With r2SCAN+D3(BJ), we obtain for urea phase I (CH4N2O) (pressure: 1 GPa) a directionally averaged hole effective mass (harmonic mean) of 4.608 m_0.
With r2SCAN, we obtain for Hf6Zn4InPb [I4/mmm] (+2% (001) biaxial strain) a mean density of states in a window of roughly ±0.4 eV centred on EF of 0.701 states/eV per atom and a mean in-plane normal stress in the tension-positive convention of 2.515 GPa.
As measured, BaAu2 (P6/mmm) has a volume of 27.44 Å³/atom (diffraction). Calculations on BaAu2 [P6/mmm] with PBEsol (remark: doubtful) yield a V/N of 27 Å3/atom.
With r2SCAN, we obtain for Ni6InO8 [Fm-3m] a mean density of states in a window of roughly ±0.4 eV centred on EF of 0.649 states/eV per atom, a near-EF spin polarization of -42.16 % and a maximum local spin moment of 0.177 Bohr magnetons.